silicon(IV) oxide (P6422) by PET-OMat-S (machine-learned potential) => volume 14 Å³/atom; vs experiment: volume 13.23 Å³/atom (diffraction)
HfTaCSi (R3m), +2.4% biaxial strain in the (0001) plane by DFT-PBEsol => density of states within about 0.2 eV of the Fermi level 0.755 states/eV per atom, mean Fermi velocity 3.379 10⁵ m/s
ZnLiAl (P4mm) by DFT-PBEsol => density 3.302 g/cm³, mean distance to the nearest neighbour 2.737 Å, lattice constant a 2.751 Å, lattice constant c 6.599 Å, mean distance from the Li site to its 9 nearest neighbours 2.747 Å
KSbSe2 (P2/c), (100) in-plane biaxial strain of -4.5% by DFT-PBE => lattice constant a 6.751 Å, lattice constant b 6.332 Å, lattice constant c 12.93 Å, density 4.048 g/cm³, mean distance to the nearest neighbour 2.749 Å, shortest distance from Sb to its first shell of neighbours 2.595 Å
CrCo2Si (Fm-3m) by AM05 => density of states within about 0.2 eV of the Fermi level 0.620 states/eV per atom, mean Fermi velocity 1.727 10⁵ m/s, spin polarisation near the Fermi level 91.98 %, largest spin moment on one atom 2.042 μB
anatase TiO2 (I41/amd) by PBEsol+U (remark: doubtful: it includes the strain energy of another functional's geometry) => energy relative to the C2/m structure -15.56 meV/atom
CoNiSi4 (P4/mmm) by revTPSS (remark: doubtful: it includes the strain energy of another functional's geometry) => energy of formation -0.5 eV/atom
Mg6S5Se (P3m1) by SevenNet-0 (machine-learned potential) => volume 24 Å³/atom
K2CuLaCl6 (Fm-3m), under 2 GPa pressure by PBE+D3 => calculated band gap 2.2 eV
HgBiO2 (P21/m) by PBE+D3(BJ) => density 10.14 g/cm³, lattice constant b 3.490 Å, β of the conventional cell 108.0 °, shortest distance from Bi to another atom 2.136 Å
Mg2CdZnO4 (P4mm) by DFT-PBEsol => lattice constant a 3.101 Å, lattice constant c 8.776 Å, density 5.715 g/cm³, mean distance to the nearest neighbour 2.095 Å
In4Se3S (P-6m2) by PBEsol+D3 => mean electron mass 0.08 m_e